Computed values

crystal & space group & case & method & mean atomic volume [Å³/atom] & expt. \\
\hline
BaCdFeH$_{6}$ & No. 216 & - & r2SCAN & 11 & - \\
cubic perovskite PbHfO$_{3}$ & - & at 16 GPa & SevenNet-l3i5 (machine-learned potential) & 13 & PbHfO3 (Pbam) at ambient pressure: volume 14.12 Å³/atom (diffraction) \\
Sr$_{2}$TiRuO$_{6}$ & No. 123 & (001) in-plane biaxial strain of -3% & optB88-vdW & 12 & - \\
Ge3N4 & P31c & at 8 GPa & PET-MAD-S 1.6 (machine-learned potential) & 12 & - \\